First-principles data

Formula	Symmetry	Case	measured	Theory	Volume per atom [Å³/atom]
ZnTi₂Te₄	Fd3̄m	-	-	r²SCAN	27.8
B20 MnSi	P2₁3	-	volume 11.84 Å³/atom (diffraction)	r²SCAN	11.8
YScMnNiIr	P2/c	-	-	r²SCAN	18.3
Ca2SnS4	Fddd	-	-	r2SCAN+rVV10	26.4
Ba₂OsC₂	P3̄m1	-	-	r²SCAN	23.8
AgTiVO₅	P2₁/c	-	-	r²SCAN	12.7
Ba2MoN2	Pnma	-	-	r²SCAN	22.4
HfMoO₅	P4/nmm	-	-	r2SCAN+rVV10	16.4
AgRuO(PO₄)	C2/m	-	-	r2SCAN+rVV10	11.3
AlSiP	P3m1	-	-	r²SCAN	20.5
InGaO	P3m1	-	-	r²SCAN	18.5
RuSi₃	C2/c	-	-	r²SCAN	14.1
GaB	C2/m	-	-	r²SCAN	14.1
Be₂Sn₂As₃P	C2	-	-	r2SCAN+rVV10	21.4
Pa2Sn4O9	C2/m	-	-	r²SCAN	16.4
Nb₂F	C2/m	non-spin-polarized	-	r²SCAN	15.6